Within r2SCAN, a BaRh2Si9(130) slab (space group C2/c) is found to have a specific surface energy of 1.22 J m⁻². Within HSE06+D3, Pb2SeI2 (space group R-3m) is found to have a mean atomic volume of 34.9 Å³/atom. Within r²SCAN+U, Cr3(P2O7)2 (space group P-1) (remark: the magnetic order is undecided) is found to have a maximum atomic magnetic moment μ_max of 3.05 μB, a magnetization of 0.10 T and an energy change from FM to the most stable non-FM ordering of -2 meV per magnetic atom. CaAl4O7 (space group Pnma) was studied in r2SCAN, where its K0 equals 44 GPa. When CaAl4O7 (C2/c) is measured, the bulk modulus is 123 GPa (single crystal, high-pressure synchrotron single-crystal X-ray diffraction). Within r2SCAN, Ge2Te3 (space group C2/m) is found to have a ρ_calc of 4.59 g/cm3, an energy relative to competing phases of 20 meV atom⁻¹ and a cohesive energy per atom of 2.95 eV per atom. Within r2SCAN, a SrLa2Ga6(10-11) slab (space group P6/mmm) is found to have a specific surface energy of 1.14 J m⁻². Within r2SCAN, rhombohedral In2O3 is found to have a ΔHf of -1.83 eV per atom. Experiment gives In2O3 (R-3c) a formation enthalpy of -925.92 kJ/mol (α, 298 K). Within r²SCAN+rVV10, YBiTe3 (space group R3m) is found to have a ρ_calc of 6.55 g/cm3, an energy relative to competing phases of 26 meV atom⁻¹ and a cohesive energy per atom of 3.83 eV per atom. Measurements on YBiTe3 (Bi2Te2S type, R-3m) find a density of 6.78 g/cm³ (directly measured density). Within G0W0@HSE06 with spin-orbit coupling, Zn3BeO4 (space group I-42m) (start: HSE06) is found to have a theoretical bandgap of 4.46 eV. Within r2SCAN, an Ag3ZrTe4(311) slab (space group P-43m) is found to have a specific surface energy of 0.37 J m⁻². NiTi2(PO4)3 (space group R-3c) was studied in r²SCAN+U, where its K0 equals 146 GPa. The (130) surface of BaCaSn2 (space group Cmcm) was studied in r2SCAN, where its specific surface energy equals 0.59 J m⁻².